Calculated properties

r2SCAN+D3(BJ) gives ZnBi2F12 (P-1, No. 2) a cell length a of 5.036 angstrom, a b-axis lattice constant of 5.481 angstrom, a unit cell dimension c of 8.675 angstrom, a ρ_calc of 5.791 g/cm3, an avg. NN distance rNN of 1.990 angstrom and a mean interlayer distance of 8.271 angstrom. DFT (PBEsol) gives a germanium dopant on a gallium site (Ge_Ga) in Rh3NiGa2 (P4/mmm, No. 123) (1/8 substitution) a cell length a of 2.993 angstrom, a unit cell dimension c of 8.723 angstrom, a ⟨dNN⟩ (dopant site, 14-fold coordination) of 2.738 angstrom and a relative variation of the volume per atom of 0.164 %. r2SCAN meta-GGA predicts that an indium dopant on a magnesium site (In_Mg) (site 2 of 2) in Mg3V2O8 (Cmce, No. 64) (1/6 substitution) has a cell length a of 6.098 angstrom, a b-axis lattice constant of 11.57 angstrom, a unit cell dimension c of 8.347 angstrom, a ⟨dNN⟩ (dopant site, 6-fold coordination) of 2.158 angstrom and a relative variation of the volume per atom of 3.022 %. r2SCAN meta-GGA gives a boron dopant on a silicon site (B_Si) in Cu2HgSiS2Se2 (C2, No. 5) (1/4 substitution) a cell length a of 11.82 angstrom, a b-axis lattice constant of 5.552 angstrom, a unit cell dimension c of 5.569 angstrom, a ⟨dNN⟩ (dopant site, 4-fold coordination) of 2.024 angstrom and a relative variation of the volume per atom of -2.497 %. r2SCAN meta-GGA gives an yttrium dopant on a lanthanum site (Y_La) in LaInOSe2 (Aem2, No. 39) (1/8 substitution) a cell length a of 13.43 angstrom, a b-axis lattice constant of 5.804 angstrom, a unit cell dimension c of 5.886 angstrom, a ⟨dNN⟩ (dopant site, 4-fold coordination) of 2.261 angstrom and a relative variation of the volume per atom of -1.082 %. r2SCAN meta-GGA predicts that Zr3TiNb3N8 (R-3m, No. 166) has a cell length a of 6.236 angstrom and a unit cell dimension c of 15.47 angstrom. HSE06 hybrid DFT gives a gallium dopant on a tin site (Ga_Sn) in a sheet of Sn2HfF8 (1/8 substitution) a cell length a of 7.464 angstrom, a b-axis lattice constant of 9.720 angstrom, a thickness t measured between outermost atomic centres of 3.222 angstrom, a ⟨dNN⟩ (dopant site, 5-fold coordination) of 2.054 angstrom and a change in the in-plane area per atom of -1.430 %. r2SCAN meta-GGA gives a molybdenum dopant on a titanium site (Mo_Ti) (site 2 of 4) in Ti4Cu3Al (P4mm, No. 99) (1/16 substitution) a cell length a of 2.991 angstrom, a unit cell dimension c of 13.10 angstrom, a ⟨dNN⟩ (dopant site, 14-fold coordination) of 2.887 angstrom and a relative variation of the volume per atom of -0.394 %. r2SCAN+D3(BJ) gives Sc substituting for Hf (next to 2 S, 1 Se and 3 Te) in Hf3S2SeTe3 (Cm) (1 in 9) a cell length a of 14.96 angstrom, a b-axis lattice constant of 3.783 angstrom, a unit cell dimension c of 9.175 angstrom, a ⟨dNN⟩ (dopant site, 6-fold coordination) of 2.762 angstrom and a relative variation of the volume per atom of -0.248 %. r2SCAN meta-GGA predicts that an antimony dopant on a selenium site (Sb_Se) in Ga2Se2Te (I41md, No. 109) (1/12 substitution) has a cell length a of 7.345 angstrom, a unit cell dimension c of 11.02 angstrom, a ⟨dNN⟩ (dopant site, 3-fold coordination) of 2.639 angstrom and a relative variation of the volume per atom of 1.792 %. r2SCAN meta-GGA predicts that MnPdNi (P-6m2, No. 187) has a cell length a of 4.176 angstrom, a unit cell dimension c of 2.666 angstrom, a ρ_calc of 9.073 g/cm3, an avg. NN distance rNN of 2.496 angstrom and a Mn–neighbour distance averaged over the 11 closest atoms of 2.645 angstrom. HSE06 hybrid DFT predicts that an arsenic dopant on a phosphorus site (As_P) (site 3 of 5) in InGa3AlP5 (Imm2, No. 44) (with 10% arsenic) has a cell length a of 3.938 angstrom, a b-axis lattice constant of 3.934 angstrom, a unit cell dimension c of 27.96 angstrom, a ⟨dNN⟩ (dopant site, 4-fold coordination) of 2.509 angstrom and a relative variation of the volume per atom of 1.092 %. r2SCAN meta-GGA gives Cd substituting for Zr in ZrGeO4 (I41/a) (1 in 4) a cell length a of 4.900 angstrom, a unit cell dimension c of 10.76 angstrom, a ⟨dNN⟩ (dopant site, 8-fold coordination) of 2.351 angstrom and a relative variation of the volume per atom of 2.749 %. r2SCAN meta-GGA predicts that Ta substituting for Zr in ZrTiVN3 (P3m1) (1 in 4) (remark: doubtful: the cells may differ in a second way, such as a distortion that only some of them made, so their differences needn't come from the stated change) has a cell length a of 3.062 angstrom, a unit cell dimension c of 7.404 angstrom, a ⟨dNN⟩ (dopant site, 6-fold coordination) of 2.217 angstrom and a relative variation of the volume per atom of -0.572 %. r2SCAN meta-GGA gives an indium dopant on an aluminum site (In_Al) (site 1 of 2) in Ga3AlP4 (P3m1, No. 156) (1/6 substitution) a cell length a of 3.860 angstrom, a unit cell dimension c of 25.46 angstrom, a ⟨dNN⟩ (dopant site, 4-fold coordination) of 2.512 angstrom and a relative variation of the volume per atom of 0.952 %. r2SCAN meta-GGA gives a nickel dopant on a silicon site (Ni_Si) in Y5Si3 (P63/mcm, No. 193) (1/12 substitution) a cell length a of 8.428 angstrom, a unit cell dimension c of 6.409 angstrom, a ⟨dNN⟩ (dopant site, 11-fold coordination) of 3.177 angstrom and a relative variation of the volume per atom of -0.254 %. r2SCAN meta-GGA predicts that Sc2Zn2Si (C2/m, No. 12) has a cell length a of 4.179 angstrom, a b-axis lattice constant of 12.98 angstrom, a unit cell dimension c of 3.135 angstrom, a ρ_calc of 4.858 g/cm3, an avg. NN distance rNN of 2.641 angstrom and a Si–neighbour distance averaged over the 2 closest atoms of 2.597 angstrom. r2SCAN+D3(BJ) predicts that NbMo2Se4Te2 (Cm, No. 8) has a cell length a of 13.44 angstrom, a b-axis lattice constant of 3.447 angstrom, a unit cell dimension c of 10.24 angstrom, a ρ_calc of 6.971 g/cm3, an avg. NN distance rNN of 2.582 angstrom and a conventional unit-cell parameter β of 120.7 deg. r2SCAN meta-GGA predicts that a gold dopant on a palladium site (Au_Pd) in BaLaPd2Ga2 (P-3m1, No. 164) (1/8 substitution) has a cell length a of 4.508 angstrom, a unit cell dimension c of 8.577 angstrom, a ⟨dNN⟩ (dopant site, 3-fold coordination) of 2.663 angstrom and a relative variation of the volume per atom of 0.509 %. r2SCAN meta-GGA predicts that Hf substituting for Ti (site 1 of 2) in TiCo3 (C2/m) (1 in 9) (remark: doubtful) has a cell length a of 8.902 angstrom, a b-axis lattice constant of 5.036 angstrom, a unit cell dimension c of 6.992 angstrom, a ⟨dNN⟩ (dopant site, 12-fold coordination) of 2.615 angstrom and a relative variation of the volume per atom of 1.137 %. DFT (PBEsol) predicts that Er substituting for La in orthorhombic LaGaO3 (Pnma) (1 in 8) has a cell length a of 5.503 angstrom, a b-axis lattice constant of 7.749 angstrom, a unit cell dimension c of 5.469 angstrom, a ⟨dNN⟩ (dopant site, 8-fold coordination) of 2.464 angstrom and a relative variation of the volume per atom of -0.695 %. r2SCAN meta-GGA gives a gold dopant on a molybdenum site (Au_Mo) in Mo2GaC MAX phase (P63/mmc, No. 194) (1/16 substitution) a cell length a of 3.050 angstrom, a unit cell dimension c of 13.30 angstrom, a ⟨dNN⟩ (dopant site, 3-fold coordination) of 2.463 angstrom and a relative variation of the volume per atom of 1.192 %. r2SCAN meta-GGA predicts that KTe3O6F (R-3, No. 148) has a cell length a of 9.461 angstrom and a unit cell dimension c of 14.12 angstrom. Measurements on it find a = 9.486, c = 13.774 Å (diffraction). r2SCAN meta-GGA gives Nb substituting for V in VMo3 (Fm-3m) (1 in 8) a cell length a of 6.234 angstrom, a ⟨dNN⟩ (dopant site, 8-fold coordination) of 2.729 angstrom and a relative variation of the volume per atom of 1.014 %. r2SCAN meta-GGA gives B substituting for Si (site 1 of 4) in Ge3Si (P3m1) (1 in 12) a cell length a of 3.928 angstrom, a unit cell dimension c of 25.92 angstrom, a ⟨dNN⟩ (dopant site, 4-fold coordination) of 2.131 angstrom and a relative variation of the volume per atom of -1.781 %. r2SCAN+rVV10 gives C (R-3m, No. 166) a cell length a of 2.455 angstrom and a unit cell dimension c of 20.50 angstrom. r2SCAN meta-GGA gives a copper dopant on a nickel site (Cu_Ni) in SrNi2F6 (P-31m, No. 162) (1/6 substitution) a cell length a of 5.253 angstrom, a unit cell dimension c of 5.241 angstrom, a ⟨dNN⟩ (dopant site, 6-fold coordination) of 2.030 angstrom and a relative variation of the volume per atom of 0.305 %. DFT (PBEsol) predicts that Bi substituting for Te in Ge2STe (R3m) (14.3% Bi) has a cell length a of 3.955 angstrom, a unit cell dimension c of 19.96 angstrom, a ⟨dNN⟩ (dopant site, 6-fold coordination) of 2.917 angstrom and a relative variation of the volume per atom of 0.476 %. r2SCAN meta-GGA predicts that K2PdF4 (P4/mmm, No. 123) has a cell length a of 6.085 angstrom and a unit cell dimension c of 3.435 angstrom. r2SCAN meta-GGA gives NaSr3RuO6 (R-3c, No. 167) (remark: not the ground state) a cell length a of 9.632 angstrom and a unit cell dimension c of 11.51 angstrom. When NaSr3RuO6 (R-3c) is measured, a = 9.607, c = 11.513 Å (diffraction). r2SCAN meta-GGA gives ZnIn2VO6 (P1) a cell length a of 5.213 angstrom, a b-axis lattice constant of 5.319 angstrom and a unit cell dimension c of 5.567 angstrom. DFT (PBEsol) gives a rhodium dopant on a nickel site (Rh_Ni) in NiO (R-3m, No. 166) (1/14 substitution) a cell length a of 2.941 angstrom, a unit cell dimension c of 7.112 angstrom, a ⟨dNN⟩ (dopant site, 6-fold coordination) of 2.092 angstrom and a relative variation of the volume per atom of 1.615 %.